* Ge2Sn5Si in Cmm2, under biaxial strain of +3% in the (001) plane: LDA cell volume per atom 30.7 Å³ per atom
* HgCd4S4Te in Imm2, under biaxial strain of -1% in the (001) plane: HSE06 cell volume per atom 27.2 Å³ per atom
* Pd2CdCa2 in C2/m: r²SCAN cell volume per atom 22.6 Å³ per atom
* NiRhZr6 in Pm-3: HSE06 cell volume per atom 19.6 Å³ per atom
* ScI3 in R-3, under biaxial strain of -3% in the (0001) plane: rVV10 cell volume per atom 36.2 Å³ per atom
* CrAs2 in C2/m, +4.5% uniaxial deformation along [001]: AM05 cell volume per atom 15.1 Å³ per atom
* GaIn2Cd3P3Se3 in Cm: LDA cell volume per atom 25.1 Å³ per atom
* AgTi4 in I4/mmm: r²SCAN cell volume per atom 17.2 Å³ per atom
* Mg2Sb2O7 in C2/m: r²SCAN-L cell volume per atom 13.6 Å³ per atom
* RhMgN in P4/mmm: HSEsol cell volume per atom 11.9 Å³ per atom
* AlGa3N3As in P3m1: r²SCAN+SOC cell volume per atom 13.5 Å³ per atom
* GaIn3Se2S2 in R3m, under biaxial strain of -1% in the (0001) plane: HSE06+D3(BJ) cell volume per atom 25.2 Å³ per atom
* Pd3O4 in Cmmm: GAM cell volume per atom 13.4 Å³ per atom
* L12 TiIr3 in Pm-3m: PET-OMat-S (machine-learned potential) cell volume per atom 14.5 Å³ per atom [measured: volume = 14.36 Å³/atom (diffraction)]
* Sn3Cd2O8 in C2/m, under an applied pressure of 6 GPa: SevenNet-0 (machine-learned potential) cell volume per atom 13.5 Å³ per atom
* IrLaBa in P3m1: TPSS cell volume per atom 38.1 Å³ per atom